First-principles data

crystal; symmetry; system; experiment; theory; remark; calculated E_g (G0W0) [eV]
rhombohedral Ca4SrO5; No. 166; -; -; G0W0 from r²SCAN; -; 6.07
tetradymite (Bi2Te2S); R-3m; -; band gap = 0.22 eV (polycrystal, from the Seebeck coefficient against temperature); G0W0 from r²SCAN; -; 0.69
zincblende MgS; -; atoms: as cut; -; G0W0 from r²SCAN; -; 5.59
triclinic GaZn3AgS5; No. 1; -; -; G0W0 from r²SCAN; -; 3.10
rhombohedral SnCaF6; No. 148; -; -; G0W0 from r²SCAN; -; 10.66
BiO2; C2/c; atoms: as cut, against: InP; optical gap = 2.0 eV (monoclinic, powder, UV-Vis diffuse reflectance); G0W0 from r²SCAN; -; 2.15
Pb6SiO8; F-43m; -; -; G0W0 from r²SCAN; -; 3.61
monoclinic Zn3SeS2; No. 9; -; -; G0W0 from r²SCAN; -; 3.37
BiGeTe3; P-31m; -; -; G0W0 from r²SCAN; -; 0.84
orthorhombic SbBF8; No. 63; -; -; G0W0 from r²SCAN; -; 10.07
monoclinic Ge2P2S6; No. 7; -; -; G0W0 from r²SCAN; -; 3.28
hexagonal Tl3AsO4; No. 173; -; -; G0W0 from r²SCAN; -; 4.22
tetragonal GaZn2LiS4; No. 121; -; -; G0W0 from r²SCAN; -; 4.28
CdI2-type ZrSe2; -; -; optical gap = 1.2 eV (nominal composition, actually Se-deficient, optical measurements); G0W0 from r²SCAN; -; 1.31
monoclinic Hg2Mg3Se5; No. 5; -; -; G0W0 from r²SCAN; -; 2.42
monoclinic GeSe3; No. 11; -; GeSe3 (amorphous): optical gap = 2.09 eV (film, PECVD, as-deposited, contains hydrogen, Tauc plot); G0W0 from r²SCAN; -; 0.50
trigonal BaSb2O6; No. 162; -; -; G0W0 from r²SCAN; -; 5.71
PbSb2O6-type CaSb2O6; No. 162; -; band gap = 5.0 eV (powder, optical); G0W0 from r²SCAN; -; 5.59
tetragonal ZnCdMg2O4; No. 121; -; -; G0W0 from r²SCAN; -; 3.67
cubic Si3As4; No. 215; -; -; G0W0 from r²SCAN; -; 1.10
tetragonal Rb3Br2Cl; No. 123; -; -; G0W0 from r²SCAN; -; 7.22
wurtzite BeSe; No. 186; -; BeSe (F-43m): band gap = 4.2 eV; G0W0 from r²SCAN; -; 4.84
gasparite-(La) (LaAsO4); -; -; -; G0W0 from r²SCAN; -; 7.35
Ba2TiS4; Pnma; -; -; G0W0 from r²SCAN; -; 3.55
monoclinic Al7BN8; No. 8; -; -; G0W0 from r²SCAN; -; 5.84
CdAl4Sb4S; I-4; -; -; G0W0 from r²SCAN; -; 1.82
InSiSe3; R-3; -; -; G0W0 from r²SCAN; -; 1.89
tetragonal TiScTlO4; No. 129; -; -; G0W0 from r²SCAN; -; 3.20
RbAlO2; Fd-3m; -; -; G0W0 from r²SCAN; -; 6.62
orthorhombic TbSO3Cl; No. 62; -; -; G0W0 from r²SCAN; 4f levels left out; 7.94
NaBa2ReO6; Fm-3m; -; -; G0W0 from r²SCAN; -; 3.83
Zn2P2S6; R-3; -; Zn2P2S6 (C2/m): band gap = 3.5 eV; G0W0 from r²SCAN; -; 3.54